How well do first-principles methods describe SbN2H6F5 (Pnma)?

Volume
- calculated, r2SCAN+rVV10: 8.77 Å³/atom
- experiment: 9.15 Å³/atom (293 K, diffraction)